formula & space group & theory & remark & result & experimental value \\
\hline
Ca$_{2}$O$_{6}$TaV & P2$_{1}$/c & r2SCAN & - & largest atomic moment 1.45 μB; magnetisation 0.00 T; lead of parallel spins over the best other order -3 meV per magnetic atom & - \\
Ag$_{2}$MnSSe$_{3}$ & P2$_{1}$/m & r²SCAN+rVV10 & - & largest atomic moment 4.12 μB; magnetisation 0.00 T; size of the spin polarisation at Fermi level 0.00 %; lead of parallel spins over the best other order -24 meV per magnetic atom & - \\
CaCu5-type Co$_{5}$La & - & r2SCAN & - & largest atomic moment 1.87 μB; size of the spin polarisation at Fermi level 60 % & ordered moment = 1.76 μB (for Co, 293 K, time-of-flight neutron powder diffraction) \\
GeO$_{7}$W$_{2}$ & Pnma & r²SCAN+U+rVV10 & - & largest atomic moment 0.43 μB; magnetisation 0.00 T; lead of parallel spins over the best other order -5 meV per magnetic atom & - \\
Al$_{2}$Fe$_{2}$Si$_{3}$ & C2/m & r2SCAN & the magnetic order is undecided & largest atomic moment 0.33 μB; magnetisation 0.00 T; size of the spin polarisation at Fermi level 0.00 %; lead of parallel spins over the best other order -2 meV per magnetic atom & - \\
GePdV & I$\bar{4}$m2 & r2SCAN & - & largest atomic moment 1.85 μB; magnetisation 0.00 T; size of the spin polarisation at Fermi level 0.00 %; lead of parallel spins over the best other order -116 meV per magnetic atom & - \\
I$_{3}$InV & Pnma & r²SCAN+U+rVV10 & - & largest atomic moment 2.71 μB; magnetisation 0.21 T; lead of parallel spins over the best other order 1 meV per magnetic atom & - \\
PtTe$_{5}$TiY & C2/m & r²SCAN+rVV10 & the magnetic order is undecided & largest atomic moment 0.93 μB; magnetisation 0.05 T; size of the spin polarisation at Fermi level 17 %; lead of parallel spins over the best other order 2 meV per magnetic atom & - \\
CrAgIn8 & P4mm & r2SCAN & - & largest atomic moment 3.29 μB; magnetisation 0.00 T; size of the spin polarisation at Fermi level 1 % & - \\
GeScV$_{2}$ & I4$_{1}$/amd & r2SCAN & - & largest atomic moment 1.05 μB; magnetisation 0.00 T; size of the spin polarisation at Fermi level 0.00 % & - \\
Mn$_{2}$Pd & Pnma & r2SCAN & - & largest atomic moment 4.00 μB; magnetisation 0.05 T; size of the spin polarisation at Fermi level 13 %; lead of parallel spins over the best other order -158 meV per magnetic atom & - \\
CoKO$_{2}$ & I$\bar{4}$2d & HSE06 & - & largest atomic moment 2.84 μB; magnetisation 0.00 T; lead of parallel spins over the best other order -285 meV per magnetic atom & - \\